Simulation summary

At the MS-B86bl level, LiTiPtAl (F-43m) (on the lattice of LiTiPtGa) shows a computed E<sub>gap</sub> of 1.14 eV.
According to GGA-PBEsol, monoclinic SnSr<sub>2</sub>O<sub>2</sub>SeS (Cm) (biaxially strained by +1% in the (100) plane) has a computed E<sub>gap</sub> of 1.95 eV.
According to HSEsol, rhombohedral BiSbAs<sub>2</sub> (R3m) has a computed E<sub>gap</sub> of 0.00 eV.
According to HSE, Ba2Ni2In (R-3m) (at 2 GPa) has a computed E<sub>gap</sub> of 0.00 eV.
Experiment gives ScNaTe2 (R-3m) a band gap of 1.2 eV (powder, optical absorption). According to HSE, rhombohedral ScNaTe<sub>2</sub> (R-3m) has a computed E<sub>gap</sub> of 1.47 eV.
At the QSGW level, cubic ZrCaF<sub>6</sub> shows a computed E<sub>gap</sub> of 13.29 eV.
Measurements on Li2O (Fm-3m) find a band gap of 8.0 eV (single crystal). At the rev-vdW-DF2 level, trigonal Li<sub>2</sub>O (P-3m1) shows a computed E<sub>gap</sub> of 1.95 eV.
According to TM, cubic AgAuZrMg (F-43m) has a computed E<sub>gap</sub> of 0.00 eV.
At the HSE level, monoclinic Al<sub>2</sub>ZnSeS<sub>3</sub> (Cm) shows a computed E<sub>gap</sub> of 3.61 eV.
At the HSE level, monoclinic GaYSe<sub>2</sub> (Pm) (in the unit cell of LaGaSe<sub>2</sub>) shows a computed E<sub>gap</sub> of 1.04 eV.
According to HSEsol, tetragonal Sn<sub>2</sub>YMg (P4/mmm) has a computed E<sub>gap</sub> of 0.00 eV.
According to GGA-PBEsol, orthorhombic AlCuPtNi (Pmmm) has a computed E<sub>gap</sub> of 0.00 eV.
At the HSE level, cubic ZnV<sub>6</sub>Sb (Pm-3) shows a computed E<sub>gap</sub> of 0.00 eV.
At the HSE level, trigonal AlAg<sub>2</sub>Sc<sub>3</sub> (P-3m1) shows a computed E<sub>gap</sub> of 0.00 eV.
At the HSE level, rhombohedral RbHS (R3m) shows a computed E<sub>gap</sub> of 4.22 eV.
At the HSEsol level, tetragonal CuNbTiHf (P4mm) shows a computed E<sub>gap</sub> of 0.00 eV.